DFT results

LDA predicts that NbZr2CN2(010) (space group Imm2) (6.8 Å thick film) (remark: doubtful: it includes the strain energy of another functional's geometry) has a surface energy of 1.76 J/m². r2SCAN+rVV10 gives a neutral S vacancy (4-fold site) in nickel gallium sulfide (space group C2/m) (supercell of 28 atoms) (remark: doubtful) a calculated largest energy gap near the Fermi level of 0.336 eV. In experiments on undoped NiGa2S4 (P-3m1), the band gap is 1.6 eV (0 K, indirect absorption edge against temperature). r2SCAN predicts that a sheet of BP (space group P63/mmc) (2 layers) has an EA of 4.76 eV. PBEsol gives Ti substituting for Y in YScInN3 (space group Imm2) (1 in 5) a cell parameter a of 3.280 Å, a lattice constant b of 4.630 Å, a lattice parameter c of 9.774 Å, a mean dopant-site bond length (CN = 6) of 2.186 Å and a relative change in volume per atom of -2.678 %. LAK gives a neutral Ta vacancy (site 3 of 4) in Ta5NbN6 (tantalum niobium nitride) (space group P-6) (supercell of 36 atoms) an electronic density of states near the Fermi level (within about 0.4 eV) of 0.178 states/eV per atom. PBEsol gives a neutral Na vacancy in NaLiNb2O6 (sodium lithium niobium oxide) (space group R3) (supercell of 40 atoms) a net spin magnetic moment per cell of 0.966 μB and a maximum atom-resolved spin moment of 0.067 μB. PBE gives a two-dimensional crystal of La2O2Bi2Se3S (remark: doubtful: the cell and its end members may not have kept one structure) an enthalpy of mixing from the two-dimensional end members LaOBiS2 and LaOBiSe2 of the same structure type of -9.293 meV atom⁻¹. SevenNet-0 (machine-learned potential) predicts that ordered Ge0.25Si0.75(010) (space group P2_1/m) (5.8-Å-thick slab passivated with hydrogen) has a surface energy referenced to the bulk and molecular H2 of 0.031 J/m². PBEsol predicts that body-centered cubic tungsten(110) (13.5 Å thick film) has an average nearest-neighbor distance of 2.687 Å, a film thickness t from the outermost nuclear positions of 11.01 Å and a minimum atomic pair distance r_min of 2.666 Å. PW91 gives YGaO3 (yttrium gallium oxide) (space group R-3c) an electron effective mass of 0.51 mₑ. r2SCAN gives Te on the P site in ordered In0.75Ga0.25P (space group P-43m) (dopant: Te, 12.5%) a cell parameter a of 5.901 Å, a mean dopant-site bond length (CN = 4) of 2.821 Å and a relative change in volume per atom of 5.820 %. r2SCAN gives a neutral Si-on-Ru antisite in B20 ruthenium monosilicide (supercell of 32 atoms) a calculated largest energy gap near the Fermi level of 0.225 eV and a calculated HOMO-LUMO energy gap ΔEHL of 0.000 eV. Experiment gives undoped RuSi (P213) a band gap of 0.31 eV (activated resistivity).